Formula, Space group, Case, Functional, Remark, Result, expt.
Mg2Ag4Si2SeS7, Pm, -, DFT (r2SCAN), doubtful, hole mass (harmonic mean over directions) 0.859 m_e, -
MgScIrPt, F-43m, -, WC, doubtful, density of states within about 0.2 eV of the Fermi level 0.340 states/eV per atom, -
MgCdZn2S4, P-42m, biaxially strained by +1% in the (001) plane, DFT-LDA, -, volume 20.8 Å³/atom, -
TiRh4, I4/mmm, -, hybrid DFT (HSE06), -, density of states within about 0.2 eV of the Fermi level 0.733 states/eV per atom, -
ZrTaAlC, P63mc, -, PET-OMat-S (machine-learned potential), -, formation energy -0.64 eV/atom, -
NiAgIn4, P4/mmm, at p = 3 GPa, hybrid DFT (HSE06), without LO-TO splitting, highest zone-center phonon 197 cm-1, -
MnFe2Rh, I4/mmm, -, DFT (PBEsol), doubtful, density of states within about 0.2 eV of the Fermi level 0.778 states/eV per atom; mean Fermi velocity 2.862 10⁵ m/s; spin polarisation near the Fermi level -5.27 %; shear modulus (Hill average) 121.2 GPa; Young's modulus (Hill average) 299.1 GPa; elastic constant C11 297.9 GPa, -
K3SbTe3, R3m, -, HISS, -, theoretical smallest direct gap 1.824 eV, -
PtAu5, Cmmm, biaxially strained by -2.4% in the (100) plane, AM05, -, density of states within about 0.2 eV of the Fermi level 0.291 states/eV per atom, -
Ti2HfN3, Immm, -, DFT (PBEsol), -, formation energy -1.88 eV/atom, -
NaScTiPbO6, R3, -, r2SCAN+rVV10, -, volume 12.0 Å³/atom, -
MgCuO2, Cmme, uniaxially strained by +3% along [010], r2SCAN+D3(BJ), -, theoretical band gap 0.00 eV, -
InY4Ga3, P4/mmm, -, AM05, -, density of states within about 0.2 eV of the Fermi level 0.469 states/eV per atom, -
ZrAuLi, I4mm, -, SevenNet-0 (machine-learned potential), doubtful: it relaxed to a cell whose proportions differ from the given one's by over 8%, shear modulus (Hill average) 20.12 GPa; Young's modulus (Hill average) 56.37 GPa; elastic constant C11 105.2 GPa; elastic constant C12 90.90 GPa; elastic constant C13 83.57 GPa; elastic constant C33 128.3 GPa, -
TaNb2Mo5, I4/mmm, biaxially strained by -0.5% in the (001) plane, DFT (r2SCAN), -, "density of states within about 0.2 eV of the Fermi level 0.512 states/eV per atom; energy relative to the unstrained cell 1.135 meV/atom; mean in-plane stress, positive in tension -2.318 GPa", -
Mg8Ir2MnCu, P422, -, LDA+SOC, not the ground state, "density of states within about 0.4 eV of the Fermi level 0.576 states/eV per atom; largest spin moment on one atom 3.435 μB; largest orbital moment on one atom, in size 0.053 μB", -
CaCdRuZn3, R3m, -, hybrid DFT (HSE06), -, density of states within about 0.4 eV of the Fermi level 0.269 states/eV per atom; highest zone-centre vibration of the computed cell 251.6 cm⁻¹, -
CaNi2Ga, P63/mmc, -, DFT (r2SCAN), -, volume 17.8 Å³/atom, -
Sr3Sc2O5Se, P4/mmm, lattice parameters set to Sr3Sc2O5Te values, DFT (r2SCAN), -, mean distance to the nearest neighbour 2.343 Å; mean distance from the Se site to its 22 nearest neighbours 3.754 Å, -
Cd3ZnTe4, Pmm2, -, MACE-MPA-0 (machine-learned potential), -, bulk modulus 36 GPa, -
Cd2Zn3Se5, I-4m2, -, DFT (PBEsol), -, lowest optical phonon at the zone centre (negative if imaginary) 37.58 cm⁻¹, -
Ta2ZnAl, Amm2, biaxially strained by +1% in the (001) plane, PET-MAD-S 1.6 (machine-learned potential), -, volume 16.3 Å³/atom, -
MgTaGe, P4/nmm, -, PET-OMAD-S (machine-learned potential), -, shear modulus (Hill average) 46.51 GPa; Young's modulus (Hill average) 120.6 GPa; elastic constant C11 138.4 GPa; elastic constant C12 105.0 GPa; elastic constant C13 48.79 GPa; elastic constant C33 205.8 GPa, -
CdZn5STe5, Cm, -, DFT (PBEsol), -, formation energy -0.43 eV/atom, -
PtIrSi, F-43m, -, DFT (PBEsol), without LO-TO splitting, highest zone-center phonon 370 cm-1, -
Nd2AuZnSi2, P-6m2, -, optB88-vdW+U+SOC, -, "density of states within about 0.2 eV of the Fermi level 0.664 states/eV per atom; largest spin moment on one atom 2.901 μB; largest orbital moment on one atom, in size 1.398 μB", -
Zr3Ru2NiGa3, P-62m, -, PET-OMat-S (machine-learned potential), -, formation energy -0.61 eV/atom, -
Ti2WAl9, Fmmm, -, DFT (PBEsol), -, resistivity at 300 K 26.0 μΩ cm, -
Mg2YSi2, P4/mmm, "+1.6% biaxial strain parallel to (001), zero out-of-plane strain", hybrid DFT (HSE06), -, "density of states within about 0.2 eV of the Fermi level 0.264 states/eV per atom; energy relative to the unstrained cell 5.673 meV/atom; mean in-plane stress, positive in tension 2.743 GPa", -
Ag5Sn, P-62m, biaxially strained by -2% in the (0001) plane, DFT (r2SCAN), doubtful, energy relative to the unstrained cell 8.694 meV/atom, -
ZnTe, F-43m, -, GW (G0W0@r2SCAN), -, theoretical smallest direct gap 2.436 eV, band gap 2.26 eV
Ca2Ga3Al, Cm, -, PET-OMAD-S (machine-learned potential), -, formation energy -0.50 eV/atom, -